DFT results

At the PET-OMat-S (machine-learned potential) level, HfFe2Al (space group Pm-3m) shows a formation energy of -0.3 eV/atom.

At the HSE06 hybrid DFT level, monoclinic Ba2BiTaO6 (+1.5% uniaxial strain along [001]) shows a longest distance from Ta to its first shell of neighbours of 1.998 Å and a mean transverse strain of -0.487 %.

According to GGA-PBEsol, diplatinum silicide (space group P6_3/mmc) has a density of states within about 0.2 eV of the Fermi level of 0.406 states/eV per atom.

Measurements on FeSi2 (Cmce) find a bulk modulus of 243.5 GPa. At the r2SCAN meta-GGA level, FeSi2 (space group I4/mmm) (remark: doubtful: the cell is unstable against strain in DFT) shows a bulk modulus of 155 GPa.

At the GGA-PBEsol level, InAl2NAsP (space group Pm) shows a formation energy of -0.4 eV/atom.

According to PET-OMat-S (machine-learned potential), Mg3Cu4Ga (space group I4/mmm) has a volume of 15 Å³/atom.

At the GGA-PBEsol level, Ga2Al4P3Sb3 (space group Pmm2) shows a hole mass (harmonic mean over directions) of 0.185 m_e and an energy relative to the P-4m2 order with 22% unlike pairs of 0.834 meV/atom.

At the GGA-PBEsol level, sodium hexafluorohafnate (space group P-31m) shows an elastic constant C44 of 35.43 GPa, a Poisson's ratio (Hill average) of 0.276, a longitudinal speed of sound in a polycrystal of 4.112 km/s, a transverse speed of sound in a polycrystal of 2.286 km/s and an elastic Debye temperature of 315.7 K.

At the GGA-PBEsol level, AuPbTeF (space group P4/nmm) (on the lattice of AgPbTeF) shows an elastic constant C33 of 61.78 GPa, an elastic constant C44 of 21.55 GPa, a Poisson's ratio (Hill average) of 0.364, a longitudinal speed of sound in a polycrystal of 2.828 km/s, a transverse speed of sound in a polycrystal of 1.308 km/s and an elastic Debye temperature of 157.1 K.

According to GGA-PBEsol, ordered Si0.5Ge0.5O2 (space group I-4) has a formation energy of -2.2 eV/atom.

At the GGA-PBEsol level, SrRh2O6 (space group P-31m) shows a magnetic moment of 0.1 μB/atom.

In experiments on C5H5NO3S (P21/c) at ambient pressure, the volume is 10.26 Å³/atom (298 K, diffraction). According to r2SCAN+D3(BJ), C5H5NO3S (space group P2_1/c) (at 6 GPa) has a volume of 8 Å³/atom.